With r2SCAN+SOC, we obtain for trigonal HfNbSnC in P$\bar{3}$m1, no. 164 a volume of 16.6 Å³/atom.
Calculations on Y2Sc4In2PN in I4/mmm with HISS (remark: doubtful: the cell and its end members may not have kept one structure) yield an energy of mixing from YSc2InN and YSc2InP in the P4/mmm structure of -4.799 meV/atom.
With HSE06, we obtain for orthorhombic BaSrCo$_{3}$O$_{5}$ in Amm2, no. 38 (remark: doubtful: the cell isn't fully relaxed) a formation energy of -1.79 eV/atom.
With WC, we obtain for tetragonal LuSi$_{2}$TaO$_{8}$ in I$\bar{4}$m2, no. 119 (at the lattice parameters of LaSi$_{2}$TaO$_{8}$) a calculated band gap of 3.05 eV.
With rVV10, we obtain for tetragonal CaFAt in P4/nmm, no. 129 a volume of 25.8 Å³/atom.
With mBEEF, we obtain for tetragonal YInGa$_{2}$N$_{4}$ in I$\bar{4}$, no. 82 a calculated band gap of 1.75 eV.
Calculations on orthorhombic PtNiSi$_{2}$ in Pmn2$_{1}$, no. 31 with GGA-PBEsol yield an electron-phonon coupling constant λ of 0.288 and an electrons' mean free path at 300 K of 10.20 nm.
Calculations on SrAl2Y in Fm-3m with r²SCAN yield an electrons' mean free path at 300 K of 5.555 nm.
In the lab, unstrained InGaS3 (P61) shows a band gap of 2.73 eV (imaging spectroscopic ellipsometry). Calculations on orthorhombic InGaS$_{3}$ in Cmc2$_{1}$, no. 36 (-3% [100] uniaxial strain) with PBE0-1/3 yield a calculated smallest direct gap of 4.253 eV.
Calculations on tetragonal TiNb$_{2}$Fe$_{2}$Pd in I4mm, no. 107 with GAM yield a density of states within about 0.4 eV of the Fermi level of 1.036 states/eV per atom.
With TM, we obtain for BaAl3Si in I4mm a formation energy of -0.26 eV/atom.
With LDA, we obtain for monoclinic NaLiK$_{2}$S$_{2}$ in C2, no. 5 an electron effective mass of 0.29 m_e.
Calculations on orthorhombic AlNbO$_{4}$ in Pnc2, no. 30 with r2SCAN+rVV10 yield a calculated smallest direct gap of 3.816 eV.
Calculations on BaAu3Si in I4mm with optB86b-vdW yield a density of states within about 0.2 eV of the Fermi level of 0.434 states/eV per atom.
With r²SCAN, we obtain for CoAg4Sn in C2/m a magnetic moment of 0.33 μB/atom.
With r²SCAN, we obtain for ZrAl2Si in I-4m2 a formation energy of -0.47 eV/atom.